DFT results

crystal & space group & system & experiment & theory & remark & result \\
\hline
TaTiLaO$_{6}$ & Pna2$_{1}$ & biaxial ε$_{∥}$ = -2.25%, (001) plane & - & PBE & - & maximum distance from O to its first-shell neighbors 2.151 Å; strain along the (001) plane normal 2.032 % \\
CsCl-type LaHg & Pm-3m & - & volume = 28.85 Å³/atom (diffraction) & r2SCAN+D4 & - & volume per atom 29.3 A^3/atom \\
VGeSi & Fdd2 & - & - & PBEsol & - & average DOS within approximately ±0.2 eV of the Fermi level 0.615 states/eV per atom \\
Tl$_{2}$SbBi & P4/mmm & - & - & PBE & - & calculated band-gap energy 0.00 eV \\
NaLaO$_{2}$ & R$\bar{3}$m & using the LaCuO$_{2}$ cell parameters & - & PBEsol & - & mean NN distance 2.055 Å; ⟨d$_{NN}$⟩ (Na site, 2-fold coordination) 1.950 Å \\
Si$_{3}$Ge$_{3}$N$_{8}$ & R3 & ε_[0001] = +1.5%, uniaxial & - & HSE06 & - & calculated band-gap energy 4.35 eV \\
Cd2SnGeO6 & R3 & - & - & PBE+D3 & - & CBM effective mass 0.14 mₑ \\
PbAl2ZrO6 & I-42m & at 10 GPa & - & r2SCAN & - & volume per atom 9.9 A^3/atom \\
beta-mercurous molybdate & - & ε_[001] = +2.4%, uniaxial & - & PET-OMat-S+D3(BJ) (machine-learned potential) & - & volume per atom 18.3 A^3/atom \\
Ti6Fe7Ga8Al8 & Fm-3m & - & - & PBE & - & ΔH$_{f}$ -0.29 eV per atom \\
Ti$_{6}$CN$_{5}$ & P2/m & biaxial ε$_{∥}$ = +2.4%, (001) plane & - & PBEsol & - & maximum distance from N to its first-shell neighbors 2.157 Å; strain along the (001) plane normal -1.516 % \\
Al$_{2}$MgS$_{2}$Se$_{2}$ & R$\bar{3}$m & - & - & SCAN & - & hole effective mass m$_{h}$* harmonically averaged over directions 1.031 mₑ \\
CrRbO2 & R-3m & at 10 GPa & - & PBEsol & - & calculated band-gap energy 0.00 eV \\
YGaN2 & R-3m & - & - & PET-OMAD-S+D3(BJ) (machine-learned potential) & doubtful: the cell is unstable against strain in DFT & modulus of rigidity (Hill average) 50.44 GPa; Hill-averaged Young's modulus 138.5 GPa; elastic modulus C$_{11}$ 306.6 GPa; elastic modulus C$_{12}$ 143.6 GPa; elastic modulus C$_{13}$ 96.94 GPa; elastic modulus C$_{33}$ 342.9 GPa \\
Cd$_{5}$Ag$_{5}$Sr$_{2}$ & P$\bar{6}$m2 & - & - & SevenNet-l3i5 (machine-learned potential) & - & modulus of rigidity (Hill average) 14.34 GPa; Hill-averaged Young's modulus 39.32 GPa; elastic modulus C$_{11}$ 66.38 GPa; elastic modulus C$_{12}$ 39.14 GPa; elastic modulus C$_{13}$ 40.68 GPa; elastic modulus C$_{33}$ 84.94 GPa \\
NaOH (sodium hydroxide) & Pbcm & biaxial ε$_{∥}$ = +1.5%, (010) plane & - & PBEsol & - & calculated band-gap energy 3.26 eV \\
Ti4Si3Ge & P2/m & +2% biaxial strain in the (100) plane & - & PBEsol+SOC & - & average DOS within approximately ±0.2 eV of the Fermi level 0.542 states/eV per atom \\
beta-quartz silicon dioxide & - & ε_[1$\bar{1}$00] = +4.5%, uniaxial & unstrained SiO2 (P6222): volume = 13.23 Å³/atom (diffraction) & PBEsol & - & volume per atom 14.2 A^3/atom \\
hcp Al & P63/mmc & +0.5% biaxial strain in the (0001) plane & unstrained Al (Fm-3m): density = 2.698 g/cm³ (at STP) & PBEsol & - & a 2.841 Å; cell length c 4.710 Å; mass density 2.721 g/cc; mean NN distance 2.841 Å; shortest Al nearest-neighbour distance 2.841 Å; maximum distance from Al to its first-shell neighbors 2.870 Å \\
2H delafossite silver cobalt oxide & - & - & - & PBEsol & without LO-TO splitting & highest optical phonon frequency at Γ 644 cm-1 \\
TiN (titanium mononitride) & Fm$\bar{3}$m & using the ZrN cell parameters & - & TPSS & - & average DOS within approximately ±0.2 eV of the Fermi level 0.565 states/eV per atom; average band velocity magnitude at E$_{F}$ 5.676 10⁵ m/s \\
W$_{2}$ZrN$_{3}$ & P$\bar{3}$m1 & - & - & PBEsol & - & average DOS within approximately ±0.2 eV of the Fermi level 0.430 states/eV per atom \\
Ti$_{2}$Cl$_{3}$Br$_{3}$ & - & two-dimensional (2D) nanosheet, biaxial in-plane strain ε = +2% & - & PET-OMat-S (machine-learned potential) & - & strain energy per atom 2.199 meV per atom; mean in-plane 2D stress (positive = tensile) 0.374 N/m \\
NaLiNb2O6 & R3 & -2% biaxial strain in the (11-20) plane & - & PBEsol & doubtful & hole effective mass m$_{h}$* harmonically averaged over directions 2.630 mₑ \\
Zr3Ge3N8 & R3 & - & - & PBEsol & - & mass density 5.735 g/cc; mean NN distance 1.898 Å; a 9.413 Å; cell length c 6.834 Å; ⟨d$_{NN}$⟩ (Zr site, 4-fold coordination) 2.115 Å \\
bcc niobium metal & - & - & - & RPBE & - & average DOS within approximately ±0.2 eV of the Fermi level 1.470 states/eV per atom; average band velocity magnitude at E$_{F}$ 5.762 10⁵ m/s \\
Cd$_{7}$S$_{5}$Se$_{2}$ & R3m & biaxial ε$_{∥}$ = -4.5%, (0001) plane & - & Stillinger-Weber (force field) & - & volume per atom 23.9 A^3/atom \\
Ta$_{2}$InLuO$_{8}$ & P2 & biaxial ε$_{∥}$ = +1.5%, (001) plane & - & HSE06@PBE & - & calculated lowest direct bandgap 5.530 eV \\
AlCuCl$_{2}$Br$_{2}$ & Cm & ε_[010] = -2%, uniaxial & - & PBE+D3(BJ) & - & CBM effective mass 0.39 mₑ \\
ZrSSe & P-3m1 & - & - & PBE+D3(BJ) & - & bulk modulus 37 GPa \\
InMn$_{3}$Ti$_{3}$Sb & Amm2 & biaxial ε$_{∥}$ = +2.4%, (001) plane & - & PBEsol & doubtful & maximum distance from Ti to its first-shell neighbors 3.170 Å; strain along the (001) plane normal -1.596 % \\
Ru$_{3}$Co$_{2}$Si$_{10}$ & I4/mmm & - & - & SevenNet-l3i5 (machine-learned potential) & doubtful: it relaxed to a cell whose proportions differ from the given one's by over 8% & volume per atom 14.0 A^3/atom \\